First-principles data

DFT (r2SCAN) run on SrPt3P (I4mm, No. 107) finished: theoretical band gap = 0.0 eV; vs experiment: SrPt3P (P4/nmm): band gap = 0 eV (a metal, no gap)
GW (G0W0 from r²SCAN) run on Sc2GaAl2N5 (R3m, No. 160) finished: theoretical band gap = 1.9 eV
DFT (r2SCAN) run on Ba2Sr2ZnAu (P-4m2, No. 115) finished: theoretical band gap = 0.0 eV
hybrid DFT (HSE06) run on VAl3 (Pm-3m), at 12 GPa finished: theoretical band gap = 0.0 eV; vs experiment: VAl3 (I4/mmm) at ambient pressure: band gap = 0 eV (metallic, no gap)
DFT (LDA) run on Ag3AuSn2 (P-3m1, No. 164) finished: theoretical band gap = 0.0 eV
DFT (r2SCAN) run on MoPdGe (P-62m, No. 189) finished: theoretical band gap = 0.0 eV
AM05 run on Zn3SnSe4 (I-42m, No. 121) finished: theoretical band gap = 0.6 eV
hybrid DFT (HSE06) run on CaZnPb (P63mc, No. 186), under 0.5 GPa pressure finished: theoretical band gap = 0.0 eV
AM05 run on Fe6GaGe (P4/mmm, No. 123) finished: theoretical band gap = 0.0 eV
MN12-SX run on SrCdO2 (P4/mmm, No. 123) finished: theoretical band gap = 1.4 eV
hybrid DFT (HSE06) run on Cd4Zn3S6Se (R3m), -0.5% biaxial strain in the (0001) plane finished: theoretical band gap = 1.7 eV
hybrid DFT (HSE06) run on beta-dialuminium titanium pentaoxide, +2% [001] uniaxial strain, lateral dimensions fixed finished: theoretical band gap = 4.8 eV
DFT (LDA) run on 1T-palladium ditelluride, uniaxial [0001] strain of -1.5% finished: theoretical band gap = 0.0 eV; vs experiment: unstrained PdTe2 (P-3m1): band gap = 0 eV (a metal, no gap)
TASK run on PbSi4C5 (R3m, No. 160) finished: theoretical band gap = 0.4 eV
optB88-vdW run on Cs2Rb2AuI2Br (Cmmm, No. 65) finished: theoretical band gap = 3.3 eV
hybrid DFT (HSE06) run on MgSc3O (Pm-3m, No. 221), strained +3% in shear between [110] and [001] finished: theoretical band gap = 0.0 eV
MS-PBEl run on YNiAuZn (R3m), +1.5% biaxial strain in the (0001) plane finished: theoretical band gap = 0.0 eV
DFT (r2SCAN) run on MgY2B6 (P6/mmm, No. 191) finished: theoretical band gap = 0.0 eV
hybrid DFT (HSE06) run on CaZn5Te6 (P-31m) finished: theoretical band gap = 0.0 eV
DD-RSH-CAM run on CaSnSeO6 (P312, No. 149) finished: theoretical band gap = 6.2 eV
r²SCAN+SOC run on SrYPt2Zn (F222, No. 22) finished: theoretical band gap = 0.0 eV
hybrid DFT (HSE06) run on HgAl4As4S (R3m), on the lattice of HgGa4As4S finished: theoretical band gap = 2.0 eV
SCAN0 run on Cd5HgSe4Te2 (P3m1, No. 156) finished: theoretical band gap = 1.3 eV
r²SCAN0 run on Ag2CdSnTe4 (I-42m) finished: theoretical band gap = 1.4 eV